Computed values

| Crystal | Space group | Case | measured | Theory | Remark | Result |
|---|---|---|---|---|---|---|
| Sb2S2Se | R-3m | at 1.5 GPa | - | r2SCAN+D3(BJ) | - | relative volume change -3.759 % |
| Mg₅Ti₃ | Pmmm | - | - | GGA-PBEsol | - | net spin moment 0.2 μB per atom |
| Pt3Cd | P4/mmm | - | - | BEEF-vdW | without LO-TO splitting | top zone-centre optical mode 165 1/cm |
| zinc-blende BeTe | - | -1.5% uniaxial strain along [110] | unstrained BeTe (zincblende, F-43m): band gap 2.7 eV | PBEsol+D3(BJ)+SOC | - | calculated energy band gap 1.3 eV |